{"compound": "ZrSi3O8", "space_group": "P3", "system": "neutral silicon vacancy (site 3 of 3), 36-atom supercell", "method": "PBE+rVV10L", "computed largest spacing between adjacent energy levels near the Fermi level [eV]": 3.209, "computed highest occupied to lowest unoccupied eigenvalue gap [eV]": 0.099}
{"compound": "Li3MnO2F2", "space_group": "Cmmm", "method": "GGA-PBEsol", "computed largest spacing between adjacent energy levels near the Fermi level [eV]": 2.311, "computed highest occupied to lowest unoccupied eigenvalue gap [eV]": 2.311}
{"compound": "SnSi5C6", "space_group": "P3m1", "system": "neutral hydrogen in an interstitial position, 48-atom supercell", "method": "WC", "computed largest spacing between adjacent energy levels near the Fermi level [eV]": 1.006, "computed highest occupied to lowest unoccupied eigenvalue gap [eV]": 0.000}
{"compound": "ordered Ge0.25Si0.75", "space_group": "C2/m", "system": "neutral hydrogen in an interstitial position, 32-atom supercell", "method": "WC", "computed largest spacing between adjacent energy levels near the Fermi level [eV]": 0.245, "computed highest occupied to lowest unoccupied eigenvalue gap [eV]": 0.000}
{"compound": "platinum ditelluride", "system": "phosphorus atom occupying a tellurium lattice site in a sheet, with 7.14% phosphorus", "method": "HSE", "remark": "doubtful", "computed largest spacing between adjacent energy levels near the Fermi level [eV]": 0.494}
{"compound": "ordered Sc0.5Al0.5N", "space_group": "Cm", "method": "DFT-LDA", "computed largest spacing between adjacent energy levels near the Fermi level [eV]": 0.668, "computed highest occupied to lowest unoccupied eigenvalue gap [eV]": 0.668}
{"compound": "rutile hafnium oxide", "method": "DFT-LDA", "computed largest spacing between adjacent energy levels near the Fermi level [eV]": 3.815, "computed highest occupied to lowest unoccupied eigenvalue gap [eV]": 3.815, "measured": "HfO2 (phase not stated): band gap 5.8 eV (approximate)"}
{"compound": "ordered Ga0.5Al0.5N", "space_group": "P3m1", "method": "DFT-LDA", "computed largest spacing between adjacent energy levels near the Fermi level [eV]": 2.459, "computed highest occupied to lowest unoccupied eigenvalue gap [eV]": 2.459}
{"compound": "In2AlP3", "space_group": "P3m1", "method": "HSE", "computed largest spacing between adjacent energy levels near the Fermi level [eV]": 2.056, "computed highest occupied to lowest unoccupied eigenvalue gap [eV]": 2.056}
{"compound": "ordered Zr0.75Ti0.25O2", "space_group": "I-42m", "method": "HSEsol", "computed largest spacing between adjacent energy levels near the Fermi level [eV]": 5.006, "computed highest occupied to lowest unoccupied eigenvalue gap [eV]": 5.006}
{"compound": "SnGeO4", "space_group": "Pnc2", "system": "neutral O vacancy (next to 2 Ge and 1 Sn), 24-atom cell", "method": "GGA-PBE", "computed largest spacing between adjacent energy levels near the Fermi level [eV]": 1.077, "computed highest occupied to lowest unoccupied eigenvalue gap [eV]": 1.077}
{"compound": "HgZnSSe", "space_group": "Pmm2", "system": "iodine atom occupying a selenium lattice site, 1 out of 8", "method": "WC", "computed largest spacing between adjacent energy levels near the Fermi level [eV]": 0.244, "computed highest occupied to lowest unoccupied eigenvalue gap [eV]": 0.000}
{"compound": "CdAl2Se4", "space_group": "Fd-3m", "method": "r²SCAN", "computed largest spacing between adjacent energy levels near the Fermi level [eV]": 2.035, "computed highest occupied to lowest unoccupied eigenvalue gap [eV]": 2.035, "measured": "CdAl2Se4 (I-4): band gap 3.08 eV (13 K, optical energy gap)"}
{"compound": "Cu2ZnSnS4", "space_group": "I-4", "system": "neutral Sn interstitial, 32-atom cell", "method": "optB88-vdW", "computed largest spacing between adjacent energy levels near the Fermi level [eV]": 0.440, "computed highest occupied to lowest unoccupied eigenvalue gap [eV]": 0.440}
{"compound": "manganese sulfide", "space_group": "R-3m", "system": "selenium atom occupying a sulfur lattice site, 1 out of 14", "method": "HSE", "computed largest spacing between adjacent energy levels near the Fermi level [eV]": 2.549, "computed highest occupied to lowest unoccupied eigenvalue gap [eV]": 2.549, "net spin magnetization integrated over the cell [Bohr magnetons]": 0.000, "largest atomic spin magnetic moment [Bohr magnetons]": 4.385}
{"compound": "NbVO5", "space_group": "Cc", "system": "N substituting for O (site 5 of 5), 1 in 20", "method": "r²SCAN", "remark": "doubtful", "computed largest spacing between adjacent energy levels near the Fermi level [eV]": 0.988}